According to HSE06 hybrid DFT, Ni₃ZnC in Pm3̄m (+0.8% equibiaxial strain in (001)) has a computed electronic band gap of 0.0 eV.
At the DFT-LDA level, WC-type osmium monoboride shows a computed electronic band gap of 0.0 eV.
According to PBEsol+D3(BJ), Cd₆Se₂TeS₃ in P1 has a computed electronic band gap of 0.8 eV.
At the r2SCAN meta-GGA level, MgHfIrAl in F4̄3m shows a computed electronic band gap of 0.0 eV.
At the DFT-LDA level, Ba2LiCu in P4/mmm shows a computed electronic band gap of 0.0 eV.
According to WC, CsK3H4 in I4/mmm (+0.8% biaxial strain in the (001) plane) has a computed electronic band gap of 2.5 eV.
According to DFT (PBEsol), BaCu2GeS3Se in P1 (+2% biaxial strain in the (100) plane, other dimensions held) has a computed electronic band gap of 0.9 eV.
Experiment gives unstrained LiNbO3 (R3c) a band gap of 4.19 eV (ultraviolet reflectivity). At the r2SCAN meta-GGA level, rhombohedral lithium metaniobate in R3c (+0.5% equibiaxial strain in (0001)) shows a computed electronic band gap of 4.0 eV.
According to HISS, YCa₂SbO₆ in R3 has a computed electronic band gap of 6.6 eV.
According to DFT (PBEsol), Zr6CB5 in P4/mmm (on the lattice of Zr6CN5) has a computed electronic band gap of 0.0 eV.
At the optB88-vdW level, Cu₃Ni₃Sn₂ in Fmmm (-3% equibiaxial strain in (100)) shows a computed electronic band gap of 0.0 eV.
At the HISS level, ScAgCuIn in F4̄3m (+2% biaxial strain in (001), no Poisson relaxation) shows a computed electronic band gap of 0.0 eV.
At the r²SCAN0 level, Cu₂HgGeSSe₃ in Cm (at a pressure of 2 GPa) shows a computed electronic band gap of 1.6 eV.
According to DD-RSH-CAM, CdInAlTe₄ in I4̄ (lattice fixed to that of ZnInAlTe₄) has a computed electronic band gap of 2.1 eV.
At the DFT (PBEsol) level, TaNbW₂ in P2/m shows a computed electronic band gap of 0.0 eV.
According to DFT (PBEsol), NaAgAl₂S₄ in I4̄ (-1% equibiaxial strain in (001)) has a computed electronic band gap of 2.3 eV.
At the DD-RSH-CAM level, InGaAlP₃ in P3m1 (+1.5% biaxial strain in (0001), no Poisson relaxation) shows a computed electronic band gap of 1.8 eV.
According to N12-SX, Mg₂Zn₃S₄Se in R3m (lattice fixed to that of Mg₂Cd₃S₄Se) has a computed electronic band gap of 2.4 eV.
At the r²SCAN+rVV10 level, Hf₃S in R3̄c (lattice fixed to that of Ti₃S) shows a computed electronic band gap of 0.0 eV.
According to HSEsol, BaIrCoB2 in I-4m2 has a computed electronic band gap of 0.0 eV.
According to r2SCAN meta-GGA, RbKLi₂Se₂ in P4mm has a computed electronic band gap of 3.1 eV.
According to r²SCAN+rVV10, CrMoNi₈ in P4/m has a computed electronic band gap of 0.0 eV.
At the HSE06 hybrid DFT level, Nb₄VGe in Amm2 shows a computed electronic band gap of 0.0 eV.
According to DFT-LDA, TaSnPtS6 in Cm has a computed electronic band gap of 0.0 eV.
When GaAl2N3 (alloy, P63mc) is measured, the band gap is 4.87 eV (film, optical transmittance and reflectance). According to DFT-LDA, GaAl2N3 in P63mc (at 12 GPa) has a computed electronic band gap of 3.7 eV.
According to GW (G₀W₀@r²SCAN), Y₂Sc₂AlN₅ in R3m (+2% strain along the [11̄00] axis, no transverse cell relaxation) has a computed electronic band gap of 0.9 eV.
According to HSE06 hybrid DFT, SrInSn in P6₃mc has a computed electronic band gap of 0.0 eV.
At the HSE12 level, Ti₃Ru₂Cu in P4/mmm shows a computed electronic band gap of 0.0 eV.
According to HSE06 hybrid DFT, SrMgO₂ in P3₁21 has a computed electronic band gap of 4.8 eV.
At the HSE06 hybrid DFT level, TlAuI₂ in C2/m (+0.5% strain applied along the [001] axis) shows a computed electronic band gap of 2.4 eV.
According to DD-RSH-CAM, BaSrAl2Ga2O8 in P-3 (-0.5% biaxial strain in the (0001) plane) has a computed electronic band gap of 7.5 eV.
At the TPSSh level, SnGe₃O₈ in P2/m shows a computed electronic band gap of 2.6 eV.